DFT results

compound; symmetry; case; theory; remark; result; expt.
Sr2HfRuO6; P4/mmm, no. 123; -; SevenNet-0 (machine-learned potential); -; elastic stiffness constant C44 59.56 GPa; -
SrSnBr2I2; R3m, no. 160; -; rev-vdW-DF2; -; V/N 39.1 Å3/atom; -
Ge3Sn; R3m, no. 160; [11-20] axis strained uniaxially by +1.5%; GFN1-xTB (tight binding); -; "E(ε) − E(0) 1.277 meV/atom; uniaxial stress σ (positive in tension) 0.976 GPa"; -
In2CN; R-3m, no. 166; -; PBE; -; "DOS within ~0.2 eV of E_F 0.440 states/eV per atom; average Fermi velocity 4.934 10⁵ m/s; Voigt–Reuss–Hill shear modulus 71.54 GPa; Hill-averaged Young's modulus 182.9 GPa; elastic stiffness constant C11 237.1 GPa; elastic stiffness constant C12 94.64 GPa"; -
Sr4AlVO8; C2/m; -; PBE; -; avg. NN distance at the V site (6 neighbors) 1.896 Å; -
Ti6BSn2; P-62m; -; LAK; -; DOS within ~0.2 eV of E_F 0.600 states/eV per atom; -
layered hexagonal AlN; P63/mmc, no. 194; -; PBEsol; without LO-TO splitting; ω_max(Γ) 688 cm-1; AlN (F-43m): highest zone-centre phonon 646 cm⁻¹ (film, infrared spectroscopic ellipsometry)
Li3Mn3SbO8; C2/m, no. 12; +3.6% biaxial strain in (001), no Poisson relaxation; PBEsol; -; "maximum local spin moment 4.357 μ_B; E(ε) − E(0) 14.51 meV/atom; mean in-plane stress (negative in compression) 6.120 GPa"; -
In2Ga2AlAs5; R3m, no. 160; [1-100] axis strained uniaxially by +1%; PBE; -; mean strain normal to the load axis -0.240 %; -
CdHgBr4; P-4m2, no. 115; (001)-plane biaxial strain: +1%; PBE+D3(BJ); without LO-TO splitting; ω_max(Γ) 185 cm-1; -
SnSi5Ge6; C2, no. 5; +3% uniaxial deformation along [010], cell otherwise fixed; PBEsol; -; "average nearest-neighbour interatomic distance 2.443 Å; minimum distance from Sn to its nearest neighbors 2.612 Å; longest Sn–neighbour distance in the first coordination sphere 2.626 Å"; -
YGa3; Pm-3m, no. 221; -; r2SCAN; -; E_f -0.55 eV/atom; -
CaH2GeO4; I-42d, no. 122; at 6 GPa; r2SCAN; -; V/N 9.7 Å3/atom; -
In3AsSb2; I4/mmm, no. 139; -; PBEsol; doubtful: the k-mesh, or the interpolation on it, may be too coarse; DOS within ~0.2 eV of E_F 0.594 states/eV per atom; -
WC-type TaAs; -; (0001)-plane biaxial strain: +3%; PET-MAD-S 1.6 (machine-learned potential); -; V/N 18.1 Å3/atom; -
orthorhombic NiGe; Pnma; +1.6% uniaxial strain along [100]; PBEsol; -; "cell length a 5.399 Å; b-axis lattice constant 3.408 Å; cell length c 5.715 Å; ρ 8.296 g/cm^3; average nearest-neighbour interatomic distance 2.328 Å; minimum distance from Ni to its nearest neighbors 2.328 Å"; NiGe (Pnma): a = 5.4, b = 3.45, c = 5.85 Å (powder, X-ray diffraction, on the paper's own axes)